First-principles data

Co4Ti3Al [Im-3m] (in the Co4Ti3Fe lattice) was studied in WC, where its net magnetic moment equals 0.3 μB per atom.
Within rVV10, FeAs2O [Pmc21] (-2.4% uniaxial strain along [100]) is found to have a net magnetic moment of 0.0 μB per atom.
Within HSE, Pt8NiPd [P4/m] (+0.8% biaxial strain in the (001) plane) is found to have a net magnetic moment of 0.6 μB per atom.
CaMgVI6 [P312] (ε_biax = +1% in the (0001) plane) was studied in vdW-DF-cx, where its net magnetic moment equals 0.3 μB per atom.
tetragonal Rh2CoSb was studied in LDA, where its net magnetic moment equals 0.5 μB per atom. In the lab, Rh2CoSb (I4/mmm) shows a saturation moment per atom of 0.65 μB (tetragonal D0_22 Heusler, single crystal, 2 K, magnetometry).
Rb2V2Br3Cl3 [Pm] was studied in mTASK (remark: not the ground state), where its net magnetic moment equals 0.6 μB per atom.
ScMnNiRh [Pmmm] was studied in optB86b-vdW, where its net magnetic moment equals 1.1 μB per atom.
Within PBEsol+SOC, CrNiSe2 [P-31m] (in the TiCrSe2 lattice) is found to have a net magnetic moment of 0.8 μB per atom.
Within HSE, Cu8Co [I4/mmm] is found to have a net magnetic moment of 0.2 μB per atom.
Within PBEsol+SOC, iron telluride [P63/mmc] (in the PdTe lattice) is found to have a net magnetic moment of 1.2 μB per atom.
MnV2S4 [P-1] was studied in r²SCAN (remark: not the ground state), where its net magnetic moment equals 0.0 μB per atom.
TiCo3 [R-3m] was studied in GGA-PBEsol, where its net magnetic moment equals 0.1 μB per atom.
Within revTPSS, WVTe4 [P-6m2] is found to have a net magnetic moment of 0.2 μB per atom.
Within optB88-vdW, Mn2FeB2 [Cmmm] is found to have a net magnetic moment of 1.1 μB per atom.
Within MS-PBEl, Zr3V3SiAs2 [P-62m] (in the Zr3Ti3SiAs2 lattice) is found to have a net magnetic moment of 0.5 μB per atom.
D019 Mn3Ge (ε_biax = +2.4% in the (0001) plane) was studied in HSE, where its net magnetic moment equals 3.2 μB per atom. In experiments on unstrained Mn3Ge (D0_22, I4/mmm), the saturation moment per atom is 0.23 μB (298 K, composition Mn3.4Ge).
Within PBEsol+SOC, La6MnZnN2 [I4/mmm] (ε_biax = +2.4% in the (110) plane) is found to have a net magnetic moment of 0.4 μB per atom.
Hf2CrRh [P4/mmm] was studied in MGGAC, where its net magnetic moment equals 0.3 μB per atom.
Within GGA-PBEsol, V5Fe [P4/mmm] (in the Ta5Fe lattice) (remark: doubtful) is found to have a net magnetic moment of 0.0 μB per atom.
VZr2S3Se3 [P3m1] was studied in GGA-PBEsol, where its net magnetic moment equals 0.1 μB per atom.
Hg2MnZnS2Se2 [P1] was studied in r2SCAN+rVV10, where its net magnetic moment equals 0.0 μB per atom.
CoAu5 [Cmmm] was studied in HISS (remark: not the ground state), where its net magnetic moment equals 0.3 μB per atom.
MnFe2Ga3 [Cmmm] was studied in LDA, where its net magnetic moment equals 0.0 μB per atom.
Within r²SCAN, Ni6SiGa [P4/mmm] is found to have a net magnetic moment of 0.2 μB per atom.